DFT results

1. In3NP2 (space group No. 156), neutral In vacancy (next to 1 N), under +0.8% of biaxial strain in the (0001) plane ({111} on the underlying cubic axes), 24-atom cell, from the pure elements: SevenNet-0 (machine-learned potential) formation energy 2.2 eV
2. Ag2TiTe3 (space group Cmc21): DFT (PBEsol) volume 30 Å³ per atom
3. Tb2O2Te (terbium oxytelluride) (space group No. 139), (101) slab, 3.7 Å film: DFT (PBEsol) electron affinity 3.0 eV
4. Ag3In5Sn (space group No. 8), neutral Ag vacancy (next to 2 Ag, 6 In and 2 Sn), 27-atom cell: DFT (r2SCAN) mean outward shift of the defect site's first shell of neighbours -0.088 Å, largest shift of a host atom 0.217 Å
5. Cu2GeSe3 (copper germanium selenide) (space group No. 36): hybrid DFT (HSE06) calculated band gap 0.9 eV [lab value: Cu2GeSe3 (Imm2): band gap = 0.78 eV]
6. BaMgIn3Ga (space group P3m1): DFT (r2SCAN) volume 28 Å³ per atom
7. CaWO4 (space group I41/a), Zr substituting for Ca, 25% Zr: DD-r2SCANH (remark: doubtful: the moment doesn't fit the electron count, so bands are partly filled on this k-mesh) calculated widest gap near the Fermi level 2.941 eV, calculated gap between filled and empty levels 0.000 eV, net spin moment of the cell 1.5 μB, largest spin moment on one atom 0.780 μB
8. rutile titanium dioxide (space group No. 136), substitutional Li on the Ti site, 1 in 16: DFT (PBEsol) (remark: doubtful: the moment doesn't fit the electron count, so bands are partly filled on this k-mesh) net spin moment of the cell 0.647 μB, largest spin moment on one atom 0.041 μB
9. AlCuNi2(100) surface (space group No. 139), 5.6 Å film: r2SCAN+rVV10 work function 4.7 eV
10. CdHg6Te7 (space group No. 160), neutral interstitial Hg, 42-atom cell, from the pure elements: vdW-DF2 (remark: doubtful: it includes the strain energy of another functional's geometry) formation energy 2.7 eV
11. In4MnRh5(110) surface (space group No. 123), 4.5 Å film: hybrid DFT (HSE06) (remark: doubtful) work function 4.4 eV
12. V3O7 (trivanadium heptoxide) (space group No. 59), substitutional N on the O site (site 1 of 3), 1 in 28: rVV10 (remark: doubtful: the moment doesn't fit the electron count, so bands are partly filled on this k-mesh) net spin moment of the cell 2.37 μB, largest spin moment on one atom 0.350 μB
13. Ga3N2P(11-20) surface (space group No. 156), 6.8 Å film: r2SCAN+D3(BJ)-ATM calculated band gap 1.3 eV
14. Mo8Ti (space group No. 139): DFT (PBEsol) density of states within about 0.2 eV of the Fermi level 0.534 states/eV per atom, shear modulus (Hill average) 114.8 GPa, Young's modulus (Hill average) 300.2 GPa, elastic constant C11 457.1 GPa, elastic constant C12 158.2 GPa, elastic constant C13 158.5 GPa
15. AgCl5Na4(11-20) surface (space group No. 166), 4.0 Å film: hybrid DFT (HSE06) (remark: doubtful: it includes the strain energy of another functional's geometry) surface energy 0.3 J/m²
16. Cd7MgSe4Te4 (space group No. 8), middle pair: DFT-LDA (remark: doubtful: it includes the strain energy of another functional's geometry) interaction energy of the pair (negative for attraction) 0.091 eV